Calculated properties

At the DFT-PBEsol level, tetragonal CoNi6Ga intermetallic (P4/mmm, #123) shows an atomic volume of 10.7 Å³ per atom. At the HISS level, Pb2Sn2SeS3 (Cmmm) (+1% uniaxial strain along [001]) shows an atomic volume of 26.0 Å³ per atom. According to DFT (LDA), tetragonal ordered Hg0.6Zn0.4S (I-4m2, #119) has an atomic volume of 22.3 Å³ per atom. In experiments on Mo3Pt (Pm-3n), the volume is 15.50 Å³/atom (diffraction). At the EAM (force field) level, A15 Mo3Pt (Pm-3n) shows an atomic volume of 16.0 Å³ per atom. According to DFT-PBEsol, tetragonal Cs2TeO2F4 (I4/mmm, #139) (under 3 GPa) (remark: doubtful: two programs disagree under PBEsol) has an atomic volume of 18.4 Å³ per atom. At the HISS level, orthorhombic Zr2CrHf2Mn intermetallic (Cmcm, #63) (remark: doubtful: it relaxed to a cell whose proportions differ from the given one's by over 8%) shows an atomic volume of 19.1 Å³ per atom. At the DFT (LDA) level, Ge2TeSe (P4/mmm) (+1% uniaxial strain along [110]) shows an atomic volume of 23.3 Å³ per atom. At the DFT (r2SCAN) level, TiNi2Al5 (Cm) shows an atomic volume of 13.9 Å³ per atom. According to vdW-DF2, cubic MnPt15 intermetallic (Pm-3m, #221) has an atomic volume of 17.4 Å³ per atom. According to DFT (r2SCAN), trigonal PbGeTeO6 (P312, #149) has an atomic volume of 13.7 Å³ per atom. At the hybrid DFT (HSE06) level, trigonal AuAgCl6 (gold silver chloride) (P312, #149) (under 1.5 GPa) shows an atomic volume of 23.5 Å³ per atom. At the DFT (r2SCAN) level, rhombohedral RuCu3Al3 intermetallic (R3m, #160) shows an atomic volume of 13.5 Å³ per atom.